Calculated properties

Na2Ca3Sb4 (P21); r²SCAN+rVV10; volume: 29.0 Å³/atom
Pd3Mn3Ge2 (P-62m); DFT (r2SCAN); volume: 15.2 Å³/atom
beta-calcium pentafluoroaluminate; DFT (r2SCAN); volume: 12.9 Å³/atom; vs experimental value: CaAlF5 (C2/c): volume 13.09 Å³/atom (diffraction)
BaBe2V2O8 (P-3); r²SCAN+rVV10; volume: 12.7 Å³/atom
Tl2CsSbF6 (R3); r²SCAN+rVV10; volume: 20.5 Å³/atom
LaAuSi (I41md); DFT-PBE; volume: 23.5 Å³/atom
vacancy-ordered double perovskite cesium hexachloroplatinate; r²SCAN+rVV10; volume: 28.9 Å³/atom; vs experimental value: volume 29.41 Å³/atom (diffraction)
Cr4Rb3F12 (R-3m); r²SCAN+U; volume: 14.9 Å³/atom